Computed values

r²SCAN on HSE06 geometries run on beta-Si3N4 (P6_3/m, hexagonal), technetium incorporated on the silicon sublattice, charge +1, spin 1, about Cs symmetry, nucleus: Si with 4 N at 1.71 to 1.75 Å, 3.13 Å from the atom with the most spin (remark: the isotropic part lacks core polarization) finished: isotropic ²⁹Si hyperfine parameter A_iso = -8.05 MHz, ²⁹Si anisotropic hyperfine parameter b (with A∥ = a + 2b) = -1.13 MHz
binary-encounter-Bethe (BEB) theory on G0W0 levels//ωB97X-D3(BJ) run on gaseous AlMe(OEt), name: ethoxo(methyl)aluminium (remark: not checked against measurements) finished: total electron-impact ionization cross section at 8 eV = 0.0731 Å², total electron-impact ionization cross section at 10 eV = 0.426 Å², total electron-impact ionization cross section at 12 eV = 0.998 Å², total electron-impact ionization cross section at 15 eV = 2.53 Å², total electron-impact ionization cross section at 20 eV = 5.79 Å², total electron-impact ionization cross section at 30 eV = 10.3 Å²
r2SCAN run on TiC (Fm-3m, cubic), vacancy-assisted calcium migration, on Ti's site, paired with a vacancy of Ti (remark: not checked against measurements; an upper bound; a lower path may be missing; activation energies built on it missed their lab check) finished: migration barrier in all three dimensions = 4.62 eV, peak energy of the highest impurity–vacancy exchange step, measured from the most strongly bound impurity–vacancy pair = 4.27 eV
r²SCAN+rVV10 run on polar o-ZrO2 co-doped on the cation sublattice with Y (6.25%) and W (3.12%), stress-free, one quasi-random Zr29Y2WO64 cell, single domain, axis 1 the long one and 3 along the polarization as counted from fluorite (remark: not checked against measurements) finished: piezoelectric modulus e33 = -1.75 C/m2, piezoelectric modulus e31 = -1.90 C/m2, piezoelectric modulus e32 = -1.95 C/m2, piezoelectric modulus e15 = -0.26 C/m2, piezoelectric modulus e24 = 0.73 C/m2
r²SCAN+rVV10//rev-vdW-DF2 run on the reaction Ni(Me-amd)2* → Ni(CH3NC(CH3)NCH2)(Me-amd)* + H* on Al/Ni-terminated NiAl(110) precovered with 7.3 CH3 per nm², 1.64 nm² cell, Me-amd: N,N'-dimethylacetamidinate (remark: the same calculation in rev-vdW-DF2 missed its lab check on clean surfaces' barriers; the barrier may be far too high, as the path may not begin at the reactant's lowest pose; the surface itself rearranges; the layer rearranges into a higher form than its reference, and a lower one may exist) finished: E_TS relative to the gas-phase reactant = 0.21 eV
r2SCAN run on PtSi (Pnma, orthorhombic), MnP-type structure, axes b < a < c (remark: in r2SCAN the structure is unstable, or nearly so, even before it's strained) finished: lattice parameter along the a axis = 5.612 Å, cell length b = 3.610 Å, lattice parameter c = 5.952 Å [experiment: a = 5.595, b = 3.603, c = 5.932 Å (diffraction, on the paper's own axes)]
HSE06 ΔSCF on r²SCAN+rVV10 geometries run on (2×1)-reconstructed Si0.5Ge0.5(100) with each dimer atom capped by a single Cl, C atom (in C4H10Al; bonded to 2 H, C and Al; one of 2 alike) of reacted AlEt3 (split into C4H10AlCl (with Cl from the slab, with no bond to the surface) and C2H5 (on Si)), coverage 0.82 per nm² (remark: its lab check passed, but had no case like this; one random arrangement of the alloy; other products may be lower) finished: E_B(C 1s) (adsorbate-free surface E_vac = 0, calibrated to one experimental line) = 288.41 eV
rev-vdW-DF2//r²SCAN+rVV10 run on 4H-SiC(000-1), with one H on each top C atom, after replacing 12.2 H per nm² by F, removal of one surface atom as CF4(g), 0.98 nm² cell (remark: not checked against measurements; a rebuilt layer, which a real surface needn't reach; an upper bound; on the hexagonally stacked one of this polytype's two terraces) finished: removal energy at the easiest site found, with any ligands taken from the surface = 12.94 eV
PBEsol on r²SCAN geometries run on interstitially incorporated Ni in amorphous As2Se3, charge -1, Fermi level at mid-gap, mean over cells' lowest sites (remark: not checked against measurements; a learned potential made the glass; the guest binds to a flaw of the glass in some cells) finished: solution energy relative to bulk Ni = -0.03 eV, E_sol vs. isolated Ni atom = -5.49 eV
PBEsol ΔSCF on r²SCAN+rVV10 geometries run on bare InAs(110), Si atom (in C3H9Si; bonded to 3 C, and to As of the surface) of the adsorbed product of the step SiMe3(NMe2) → SiMe3* + NMe2*, coverage 0.64 per nm² (remark: its lab check passed, but had no case like this; the product may have lower forms) finished: E_B(Si 2p3/2) (adsorbate-free surface E_vac = 0, calibrated to one experimental line) = 104.92 eV
PBEsol ΔSCF on r²SCAN+rVV10 geometries run on bare GaN(10-10) surface, C atom (bonded to O and Mo; one of 5 alike) of intact adsorbed Mo(CO)6, coverage 1.01 per nm² (remark: not checked against measurements; less sure, as electrons probably drifted into a level that the hole pulls down) finished: core-level C 1s binding-energy shift relative to C bonded to O and Mo in gaseous hexacarbonylmolybdenum = -1.41 eV
PBEsol on r²SCAN geometries run on Ti2AlC (P6_3/mmc, hexagonal), tin incorporated on the carbon sublattice (remark: not checked against measurements) finished: solution energy of Sn relative to bulk Sn and diamond = 7.09 eV